formula; symmetry; functional; atomic volume [Å^3/atom]; observed
Sb4 Te3; R-3m, no. 166; rev-vdW-DF2; 32.2; volume 31.50 Å³/atom (293 K, diffraction)
B1 Ga1 In2 P4; P1, no. 1; HSE06; 20.2; -